According to PET-OMAD-S (machine-learned potential), Au2 Hg2 Mg1 Y1 (space group P-3m1) (with the lattice vectors of MgYAu2Zn2) has a lowest optical phonon at the zone centre (negative if imaginary) of 32.35 cm⁻¹. At the r²SCAN level, Mg3 O8 Zn5 (space group P3m1) shows a lattice constant a of 3.254 Å, a lattice constant c of 20.61 Å, a density of 4.638 g/cm³ and a mean distance to the nearest neighbour of 1.970 Å. At the GGA-PBEsol level, Ba1 Br1 N1 Sr1 (space group R-3m) shows a shear modulus (Hill average) of 24.02 GPa, a Young's modulus (Hill average) of 61.45 GPa, an elastic constant C11 of 78.03 GPa, an elastic constant C12 of 29.70 GPa and an elastic constant C13 of 28.67 GPa. At the PET-OMat-S (machine-learned potential) level, Al1 Cu1 Ni2 (space group I4/mmm) (+0.5% (001) biaxial strain) shows an energy relative to the unstrained cell of 0.279 meV/atom and a mean in-plane stress, positive in tension of 0.743 GPa. According to mBJ, Li1 O2 Sc1 (space group R-3m) (remark: doubtful) has a hole mass (harmonic mean over directions) of 1.488 m_e. According to r²SCAN, dicalcium cuprate (space group Immm) has a lattice constant a of 3.248 Å, a lattice constant b of 3.784 Å, a lattice constant c of 12.10 Å, a density of 4.281 g/cm³, a mean distance to the nearest neighbour of 2.046 Å and a shortest distance from Ca to its first shell of neighbours of 2.309 Å. Measurements on it find a = 3.259, b = 3.779, c = 12.239 Å (diffraction, on the paper's own axes) and a density of 4.28 g/cm³ (single crystal, directly measured density). According to PET-OMat-S (machine-learned potential), Fe1 In3 (space group P42/mnm) has an energy of formation of 0.04 eV/atom. At the PET-OMAD-S (machine-learned potential) level, Al1 B5 N6 (space group P3m1) (+0.75% (0001) biaxial strain) shows an energy relative to the unstrained cell of 1.925 meV/atom and a mean in-plane stress, positive in tension of 6.125 GPa. According to r2SCAN+SOC, C1 Ga2 Ru2 Y1 (space group P4/mmm) has a volume of 15.2 Å³/atom. According to GGA-PBEsol, Mg1 P4 Si2 Zn1 (space group I-4) has an elastic constant C13 of 67.13 GPa, an elastic constant C33 of 113.2 GPa, an elastic constant C44 of 56.17 GPa, a Poisson's ratio (Hill average) of 0.287, a longitudinal speed of sound in a polycrystal of 7.007 km/s and a transverse speed of sound in a polycrystal of 3.832 km/s. According to GGA-PBEsol, Ga2 Na2 O2 S1 Se1 (space group Pm) (+1% (001) biaxial strain) has a lowest optical phonon at the zone centre (negative if imaginary) of 71.58 cm⁻¹, a mean electronic relative permittivity of 4.077 and a long-wavelength refractive index (mean over directions) of 2.019. According to GGA-PBEsol, Ag2CdSe4 (space group I41/a) has an energy of formation of -0.06 eV/atom.